DFT results

## CrSe3Si [R-3, No. 148]
r2SCAN+rVV10 results
net moment: 0.00 μB per atom

## Cl4NpO2Rb2 [C2/m, No. 12]
r2SCAN+U results
net moment: 0.11 μB per atom

## LaNpO2S [P3m1, No. 156]
r²SCAN results
net moment: 0.80 μB per atom

## perovskite-type CdO3V
r2SCAN+U results
net moment: 0.00 μB per atom

## B6FeLu2 [Pbam, No. 55]
r²SCAN results
net moment: 0.00 μB per atom

## Cs2CuCl4 [Pnma]
r2SCAN+U+rVV10 results
net moment: 0.07 μB per atom
measured: Cs2CuCl4 (I4/mmm): saturation moment per atom 0.1457 μB (along c, 2 K, magnetometry)

## Sn7Ti10 [P-31m, No. 162]
r²SCAN results
net moment: 0.00 μB per atom

## F12RhTl2Zn3 [C2/m, No. 12]
r²SCAN results
net moment: 0.06 μB per atom

## CoNiSr [Imma, No. 74]
r²SCAN results
net moment: 0.57 μB per atom

## Cs2Ni2RhS4 [Fmmm]
r2SCAN+rVV10 results
net moment: 0.11 μB per atom

## La5SiZn2 [I4/mcm, No. 140]
r²SCAN results
net moment: 0.00 μB per atom

## La2NiN3 [Immm]
r²SCAN results
net moment: 0.17 μB per atom